{"compound": "tetragonal AgCu3Zn4", "space_group": "P4/mmm", "system": "neutral silver-on-copper antisite defect (site 2 of 3), 32-atom cell, chemical potentials of the pure elements", "method": "PBEsol", "E_form [eV]": 0.1}
{"compound": "rhombohedral Ca2AuO2Br", "space_group": "R-3m", "system": "neutral gold vacancy, 24-atom simulation cell", "method": "LDA", "total magnetic moment per cell [μB]": 0.988, "largest on-site spin moment [μB]": 0.237}
{"compound": "hexagonal Co4Ni3", "space_group": "P6_3/m", "system": "(0001) face, 4.0 Å thick layer", "method": "r²SCAN", "average nearest-neighbor distance ⟨d_NN⟩ [Å]": 2.376, "slab thickness between the outermost nuclei [Å]": 1.939, "shortest interatomic contact [Å]": 2.370}
{"compound": "rhombohedral Ta6Fe7", "space_group": "R-3m", "system": "(10-11) face, 12.3 Å thick layer", "method": "PBEsol", "work function φ [eV]": 4.3}
{"compound": "monoclinic MgCd3Sn2O8", "space_group": "Pm", "method": "r2SCAN+D3(BJ)-ATM", "low-frequency dielectric constant": 14}
{"compound": "tetragonal HfNbIn", "space_group": "I4mm", "system": "neutral indium vacancy, 27-atom cell, chemical potentials of the pure elements", "method": "r2SCAN+D3(BJ)", "E_form [eV]": 2.4}
{"compound": "tetragonal Ta5Fe", "space_group": "P4/mmm", "system": "(110) face, 9.0 Å thick layer", "method": "vdW-DF-cx", "work function φ [eV]": 4.2}
{"compound": "Zr5RuFe4", "space_group": "P4/mmm", "method": "r²SCAN", "remark": "doubtful", "frequency of the lowest Γ-point optical mode (negative values denote imaginary frequencies) [cm⁻¹]": 30.21}
{"compound": "Nb2VAu2", "space_group": "I4/mmm", "system": "Ti substituting for V, 1 in 5", "method": "PET-OMat-S (machine-learned potential)", "ΔE_sub [eV]": -0.1}
{"compound": "tetragonal YNiSiN", "space_group": "P4/nmm", "system": "(100) face, 7.2 Å thick layer", "method": "PBEsol", "work function φ [eV]": 3.6}
{"compound": "orthorhombic ZrTiGe2O8", "space_group": "Cmm2", "method": "HSE06", "computed largest energy gap near the Fermi level [eV]": 3.616, "computed HOMO-LUMO energy gap ΔE_HL [eV]": 3.616}
{"compound": "MgAu2Ga", "space_group": "P63/mmc", "system": "In substituting for Ga, 1 in 8", "method": "r2SCAN+D3(BJ)+SOC", "remark": "doubtful: it includes the strain energy of another functional's geometry", "ΔE_sub [eV]": 0.2}
{"compound": "cubic CdHfF6", "space_group": "Fm-3m", "method": "HISS+SOC", "computed VBM–CBM gap [eV]": 9.0}
{"compound": "triclinic Cu2C3S3", "space_group": "P-1", "system": "sulfur-site platinum (site 2 of 3), 1 out of 12", "method": "AM05", "mean density of states in a window of roughly ±0.4 eV centred on E_F [states/eV per atom]": 0.259}
{"compound": "tetragonal VIr2", "space_group": "I4_1/amd", "method": "r2SCAN+D3(BJ)-ATM", "magnetic moment per atom [Bohr magnetons per atom]": 0.1}
{"compound": "cubic Co4InO8", "space_group": "F-43m", "system": "(001) face, 8.1 Å thick layer", "method": "PBEsol", "E_surf [J/m^2]": 0.8}
{"compound": "hexagonal TaPd3", "space_group": "P6_3/mmc", "method": "PBEsol", "formation energy from the elements [eV per atom]": -0.5, "observed": "TaPd3 (I4/mmm): formation enthalpy = -144.4 kJ/mol (direct synthesis calorimetry at 1473 K)"}
{"compound": "L12 CrPt3", "space_group": "Pm-3m", "system": "Sn substituting for Cr, 1 in 8", "method": "PBEsol", "remark": "doubtful", "ΔE_sub [eV]": -0.3}
{"compound": "monoclinic Cs6P2Se5S", "space_group": "Cm", "method": "PBEsol+D3(BJ)", "remark": "doubtful: it includes the strain energy of another functional's geometry", "alloy formation enthalpy from the R3m parent compounds Cs3PS3 and Cs3PSe3 [meV atom⁻¹]": 2.647}
{"compound": "tetragonal MgTa2O6 (magnesium tantalate)", "space_group": "P4_2/mnm", "system": "oxygen-site carbon (site 1 of 2), 1 out of 24", "method": "r2SCAN+D3(BJ)-ATM", "total magnetic moment per cell [μB]": 2, "largest on-site spin moment [μB]": 1.076}
{"compound": "La3Pt2AuIn3", "space_group": "P-62m", "method": "PBEsol", "mean density of states in a window of roughly ±0.4 eV centred on E_F [states/eV per atom]": 0.596}
{"compound": "rhombohedral ordered RuSi0.125Ge0.875", "space_group": "R3", "method": "MACE-MPA-0 (machine-learned potential)", "shear sound speed (polycrystalline) [km/s]": 3.045, "Debye characteristic temperature from elastic data [K]": 414.6}
{"compound": "monoclinic ZnBi2O4", "space_group": "C2/m", "system": "(010) face, 6.8 Å thick layer", "method": "HSE12s+SOC", "ionization potential (IP) [eV]": 6.4}
{"compound": "orthorhombic Ta4Pd", "space_group": "Fmmm", "method": "HSE06", "computed VBM–CBM gap [eV]": 0.0}
{"compound": "α-TiAu", "system": "titanium-site ruthenium, 1 out of 16", "method": "PET-OMAD-S (machine-learned potential)", "ΔE_sub [eV]": 1.0}
{"compound": "Ga4NPAs2", "space_group": "Pmm2", "system": "Sb substituting for N, 1 in 4", "method": "HISS", "remark": "doubtful: the average over energy may be far from the value at the Fermi level itself, and can even change the other way", "mean density of states in a window of roughly ±0.4 eV centred on E_F [states/eV per atom]": 0.003}
{"compound": "trigonal CaZn2Bi2", "space_group": "P-3m1", "system": "(11-20) face, 9.1 Å thick layer", "method": "r²SCAN", "E_vac − E_CBM [eV]": 3.2}
{"compound": "orthorhombic ordered V3W0.5Mo0.5", "space_group": "Amm2", "system": "molybdenum-site iron, 1 out of 4", "method": "r2SCAN+rVV10", "remark": "doubtful: it includes the strain energy of another functional's geometry", "ΔE_sub [eV]": 0.3}
{"compound": "Al2BiSbO8", "space_group": "Cmmm", "method": "PBEsol", "compression modulus [GPa]": 199}
{"compound": "V2CSn MAX phase", "space_group": "P6_3/mmc", "system": "(11-20) face, 6.2 Å thick layer", "method": "HSE06", "work function φ [eV]": 4.1}
{"compound": "hexagonal ScCu2Al3", "space_group": "P6/mmm", "system": "scandium-site hafnium, doped with 25% hafnium", "method": "r²SCAN", "unit-cell parameter a [Å]": 5.192, "unit-cell edge length c [Å]": 3.971, "average bond length at the dopant site (18 nearest neighbors) [Å]": 3.167, "volumetric strain based on volume per atom [%]": -0.787}
{"compound": "SrCo2Ga5", "space_group": "Immm", "system": "(100) surface, 5.9 Å film", "method": "r²SCAN", "average nearest-neighbor distance ⟨d_NN⟩ [Å]": 2.443, "slab thickness between the outermost nuclei [Å]": 4.343, "shortest interatomic contact [Å]": 2.295}